DFT results

[N12] Zr3NbMg2C2 (P3m1): mean atomic volume = 17.6 A^3/atom
[r²SCAN] Ti2PtNiSi2 (R3m), +2.4% uniaxial strain along [11-20]: mean atomic volume = 15.7 A^3/atom
[GGA-PBEsol] niobium platinum germanide (NbPtGe) (Pnma): mean atomic volume = 15.7 A^3/atom
[GGA-PBEsol] rubidium potassium tin chloride (RbKSnCl6) (I-4): mean atomic volume = 28.3 A^3/atom
[PET-MAD-S 1.6 (machine-learned potential)] magnesium tantalum oxide (Mg2Ta2O7) (C2/m), -1.5% uniaxial strain along [100]: mean atomic volume = 13.6 A^3/atom
[r²SCAN] manganese cobalt boride (Mn2Co21B6) (Fm-3m), at 1.5 GPa: mean atomic volume = 9.7 A^3/atom
[HSE06+D3(BJ)] C5H8BrIN2OTe (P-1): mean atomic volume = 13.5 A^3/atom
[PET-OMat-S (machine-learned potential)] Ni2GeSi (P4/nmm): mean atomic volume = 12.4 A^3/atom
[GGA-PBEsol] V3NbCo2 intermetallic (P4/mmm): mean atomic volume = 12.8 A^3/atom
[r2SCAN-L] Te (Pm-3m), at 1.5 GPa: mean atomic volume = 31.7 A^3/atom [expt.: Te (P3221) at ambient pressure: volume 33.77 Å³/atom (diffraction)]
[HSE] Mo2IrAg2Pt3 intermetallic (Pmm2): mean atomic volume = 15.3 A^3/atom
[r2SCAN+SOC] W3Si2 (P4/mbm), -2% biaxial strain in the (001) plane: mean atomic volume = 14.1 A^3/atom
[GGA-PBEsol] CSi4 (Imm2), +3% biaxial strain in the (001) plane: mean atomic volume = 16.0 A^3/atom
[DFT-LDA] SnSi5 (P-3m1): mean atomic volume = 21.3 A^3/atom
[GGA-PBEsol] La3Te2S2 (C2/m): mean atomic volume = 31.8 A^3/atom
[PET-MAD-S 1.6 (machine-learned potential)] NbRu4Al3 intermetallic (Cmmm), +0.8% biaxial strain in the (100) plane: mean atomic volume = 14.1 A^3/atom